DFT results

[RPBE] Sb2TiFeO6 (Pmm2) (remark: not the ground state): calculated E_g = 0.00 eV
[LAK] ZrNbTi2O8 (C222) (remark: doubtful): D(E) averaged from about 0.4 eV below to about 0.4 eV above E_F = 0.275 states/eV per atom, electron spin polarization in an energy window around E_F = 78.29 %
[DFT (PBE)] ordered AlSb0.25As0.75 (P-43m), at the lattice parameters of Ga4SbAs3: avg. NN distance r_NN = 2.533 Å, avg. NN distance at the Al site (4 neighbors) = 2.548 Å
[GLLB-SC] wurtzite-derived zinc silicon nitride, -1% [001] uniaxial strain: directional harmonic mean hole mass ⟨1/m_h*⟩⁻¹ = 1.230 mₑ
[DFT-LDA] cubic SrSnO3 (Pm-3m), -2% uniaxial strain along [111]: conduction-band effective mass = 0.18 mₑ
[GFN1-xTB (tight binding)] GaB5N5P (Cm): mean atomic volume = 12.4 Å^3/atom
[DFT (PBEsol)] Na4In2SbAs (P4/mmm) (remark: doubtful): D(E) averaged from about 0.2 eV below to about 0.2 eV above E_F = 0.480 states/eV per atom
[DFT (r2SCAN)] InS, sheet, -2.4% uniaxial strain along a shortest lattice vector (remark: doubtful): directional harmonic mean hole mass ⟨1/m_h*⟩⁻¹ = 2.671 mₑ
[HSE06@PBE] willemite-II silicon nitride, +2% [111] uniaxial strain: calculated E_g = 5.43 eV [lab value: unstrained Si3N4 (amorphous): band gap = 5.0 eV (298 K)]
[PBE+D3] In2SeS, sheet: directional harmonic mean hole mass ⟨1/m_h*⟩⁻¹ = 3.942 mₑ
[HSE06@PBE] LaYGa2O6 (P4/mmm), at 12 GPa: calculated E_g = 4.85 eV
[SevenNet-0 (machine-learned potential)] HgGeO3 (C2/m) (remark: doubtful: it relaxed to a cell whose proportions differ from the given one's by over 8%): formation enthalpy = -1.02 eV per atom
[revPBE] RuNiAl2 (P4/mmm), at 6 GPa: D(E) averaged from about 0.2 eV below to about 0.2 eV above E_F = 0.353 states/eV per atom
[DFT (PBE)] iron distannide (P4/mmm): D_calc = 7.852 g/cm3, avg. NN distance r_NN = 2.752 Å, a-axis length = 3.187 Å, lattice parameter c = 6.107 Å, avg. NN distance at the Sn site (5 neighbors) = 2.791 Å
[DFT (r2SCAN)] RbYS2 (R-3m): calculated direct gap E_g,dir = 3.397 eV
[rSCAN] ordered Mg0.6Zn0.4Se (Immm) (remark: doubtful): directional harmonic mean hole mass ⟨1/m_h*⟩⁻¹ = 0.457 mₑ
[optB88-vdW] AlGaZnO4 (R3m) (remark: doubtful: it includes the strain energy of another functional's geometry): formation enthalpy = -2.30 eV per atom
[rev-vdW-DF2] body-centered cubic magnesium: mean atomic volume = 23.5 Å^3/atom [lab value: Mg (P63/mmc): volume = 23.79 Å³/atom (diffraction)]
[GLLB-SC] ordered Sn0.75Ge0.25O (Cm), at 4 GPa: conduction-band effective mass = 0.29 mₑ
[DFT (PBEsol)] YAl3O6 (R3): formation enthalpy = -3.21 eV per atom
[DFT (PBEsol)] K2PbSnF6 (P4/mmm): mean atomic volume = 20.8 Å^3/atom
[DFT (PBE)] La3FeAl2O9 (P4/mmm): D(E) averaged from about 0.4 eV below to about 0.4 eV above E_F = 0.194 states/eV per atom
[DFT (PBE)] hafnium diselenide, two-dimensional structure: conduction-band effective mass = 0.34 mₑ
[DFT-LDA] rhombohedral potassium niobate: energy per atom referenced to the Amm2 structure = -0.05 meV per atom